Calculated properties

With r2SCAN+U, we obtain for K2MnVF6 (space group Fm-3m) a bulk modulus K of 74 GPa. Calculations on Ru₄NbTi₅ (space group P4/mmm) with r2SCAN yield a bulk modulus K of 202 GPa. Calculations on ordered Ta₀.₇₅Nb₀.₂₅Mn₂ (space group P3m1) with r2SCAN yield a bulk modulus K of 118 GPa. Calculations on BiAg₅Y₆ (space group Immm) with r2SCAN yield a bulk modulus K of 69 GPa. With r2SCAN, we obtain for AuAgPt₂ (space group R3̄m) a bulk modulus K of 195 GPa. Calculations on Ga₄Co₂Sc₃ (space group C2/m) with r2SCAN yield a bulk modulus K of 92 GPa. With r2SCAN, we obtain for Nb₃Te₄ (space group C2/m) a bulk modulus K of 69 GPa. In experiments on Nb3Te4 (P63/m), the bulk modulus is 70 GPa (synchrotron powder X-ray diffraction in a diamond anvil cell). With r2SCAN, we obtain for Th2NiB10 (space group Pbam) a bulk modulus K of 214 GPa.